At the rev-vdW-DF2 level, Sn2SbS2I3 (Cmcm) shows an a of 4.280 angstrom, a b-axis lattice constant of 14.07 angstrom, a lattice parameter c of 16.03 angstrom, a density ρ of 5.533 g/cc, a mean NN distance of 2.907 angstrom and a minimum first-shell distance around S of 2.632 angstrom. In the lab, it shows a = 4.275 Å (single crystal, single-crystal X-ray diffraction, on the paper's own axes) and a density of 5.44 g/cm³ (orthorhombic, X-ray density).

According to MACE-MPA-0 (machine-learned potential), orthorhombic LaCoInGa (Cmmm, no. 65) has a bulk modulus of 65 GPa.

According to SevenNet-0 (machine-learned potential), tetragonal HfVN2 (P4/mmm, no. 123) (remark: without LO-TO splitting) has an ω_max(Γ) of 412 cm-1.

At the PBEsol+D3(BJ) level, Ag2H2PCl (Pm) (remark: doubtful: it includes the strain energy of another functional's geometry) shows an E_form of 0.17 eV per atom.

At the PW91 level, tetragonal HfV3O8 (P-4m2, no. 115) shows an atomic volume of 11.8 A^3/atom.

According to rev-vdW-DF2, tetragonal PtNi4Al5 (P4/mmm, no. 123) has an atomic volume of 12.5 A^3/atom.

At the DFT (PBE) level, trigonal GaSbBN3 (P3m1, no. 156) shows an atomic volume of 11.1 A^3/atom.

At the MACE-MPA-0+D3(BJ) (machine-learned potential) level, rhombohedral ScGa2AlO6 (R3, no. 146) shows a lowest q = 0 optical phonon frequency ν_opt (minus sign if imaginary) of 169.4 cm-1.

According to revPBE, HfNb2O6 (C222) has a lowest q = 0 optical phonon frequency ν_opt (minus sign if imaginary) of 38.70 cm-1.

At the GFN1-xTB (tight binding) level, B4AlNAs4 (R3m) shows a c13 of 50.65 GPa, a c33 of 329.2 GPa, a c44 of 77.49 GPa, a Voigt-Reuss-Hill Poisson ratio ν_VRH of 0.212, a polycrystalline longitudinal sound velocity of 7.516 km/s and a vt (polycrystal) of 4.543 km/s.

According to DFT (PBEsol), rhombohedral K2ReCl3Br3 (R3m, no. 160) (+3% shear strain between [0001] and [1-100]) has a maximum atom-resolved spin moment of 2.324 μB.

According to DFT (PBE), ZnAl (R-3m) (+3% biaxial strain in the (0001) plane) has a N(E) within ~0.2 eV of EF of 0.321 states/eV per atom, an average Fermi velocity of 14.00 10⁵ m/s, a strain energy Es of 7.966 meV/atom and an avg. in-plane stress (+ = tension) of 2.562 GPa.

According to DFT (PBEsol), monoclinic CoRuNi2Ge4 (Pm, no. 6) (+2.4% uniaxial strain along [010], other dimensions held) has a N(E) within ~0.2 eV of EF of 0.393 states/eV per atom, a strain energy Es of 4.115 meV/atom and a uniaxial normal stress (compression negative) of 4.221 GPa.

At the rev-vdW-DF2 level, monoclinic ordered MoSe0.25Te1.75 (Pm, no. 6) (-0.8% biaxial strain in the (001) plane) (remark: doubtful) shows a harmonic average of the effective mass of holes over crystal directions of 2.506 m_0.

At the DFT (PBEsol) level, L12 Ni3Mn (Pm-3m, no. 221) shows an atomic volume of 10.8 A^3/atom. Experimentally, it has a volume of 11.60 Å³/atom (diffraction).

At the DFT (PBEsol) level, tetragonal MgReSbBi (I4/mmm, no. 139) (at 2 GPa) shows an atomic volume of 21.6 A^3/atom.

At the DFT (PBEsol) level, a sheet of SnSeTe shows a N(E) within ~0.2 eV of EF of 0.736 states/eV per atom.

At the DFT (PBEsol) level, InSb shows an atomic volume of 34.7 A^3/atom. In the lab, it shows a volume of 34.12 Å³/atom (diffraction).

According to RPBE+D3, trigonal Cu2CdSnO4 (P-3m1, no. 164) (at 20 GPa) has a Fermi-level density of states of 0.618 states/eV per atom and a maximum atom-resolved spin moment of 0.005 μB.

At the DFT (LDA) level, tetragonal WS3 (P-421m, no. 113) shows an atomic volume of 24.6 A^3/atom.

According to rigid-ion Morse (force field), monoclinic GeSi2O6 (C2, no. 5) (+2% biaxial strain in the (001) plane) has a strain energy Es of 2.464 meV/atom and an avg. in-plane stress (+ = tension) of 1.424 GPa.

At the PET-MAD-S 1.6 (machine-learned potential) level, tetragonal Pb2SbI (P4/mmm, no. 123) shows a lowest q = 0 optical phonon frequency ν_opt (minus sign if imaginary) of -63.40 cm-1.

At the hybrid DFT (HSE06) level, orthorhombic ordered Mg2Hf0.5Ti0.5O4 (P2221, no. 17) (+0.8% biaxial strain in the (001) plane) shows a calculated band gap of 5.34 eV.

According to PBE+D3(BJ), 1T-PtSe2 (P-3m1) (-3% biaxial strain in the (0001) plane, other dimensions held) (remark: without LO-TO splitting) has an ω_max(Γ) of 228 cm-1.

According to DFT (PBE), monoclinic Sr2CdTeO6 (C2/m, no. 12) (on the lattice of Sr2MgTeO6) (remark: doubtful) has a harmonic average of the effective mass of holes over crystal directions of 1.060 m_0.

According to PBE+D3(BJ), monoclinic PCl5 (P21/c, no. 14) has a lowest q = 0 optical phonon frequency ν_opt (minus sign if imaginary) of 11.01 cm-1, a mean high-frequency relative permittivity of 2.699 and a static refractive index n(0) averaged over directions of 1.643. As measured, PCl5 (tetragonal, P4/n) has a refractive index of 1.674 (single crystal, at 589 nm, in the basal plane).

According to DFT (PBEsol), tetragonal Fe (I4/mmm, no. 139) has a N(E) within ~0.4 eV of EF of 1.329 states/eV per atom and a maximum atom-resolved spin moment of 1.267 μB. Experimentally, Fe (fcc, Fm-3m) has an ordered moment of 0.7 μB (for Fe, metastable fcc phase).

According to HSE06+D3(BJ), monoclinic La2TaSbO8 (Cm, no. 8) (+2% biaxial strain in the (010) plane, other dimensions held) has a calculated lowest direct band-gap energy E_dir of 5.065 eV.

At the DFT (r2SCAN) level, Pb2HfSnO6 (Pmm2) shows a density ρ of 9.587 g/cc, a mean NN distance of 2.108 angstrom, an a of 4.116 angstrom, a b-axis lattice constant of 5.791 angstrom, a lattice parameter c of 5.869 angstrom and a mean Hf-site bond distance (CN = 6) of 2.071 angstrom.

According to PET-MAD-S 1.6 (machine-learned potential), B11 TiAg (P4/nmm, no. 129) (+1.5% uniaxial strain along [100], other dimensions held) (remark: without LO-TO splitting) has an ω_max(Γ) of 302 cm-1.

According to MACE-MPA-0+D3(BJ) (machine-learned potential), trigonal PtSSe (P3m1, no. 156) (P3m1 order with 38% unlike pairs) has an E_form of -0.40 eV per atom.

According to mBJ, tetragonal ordered Cd0.5Mg0.375Zn0.125Te (I-4m2, no. 119) has a CBM effective mass of 0.19 m_0.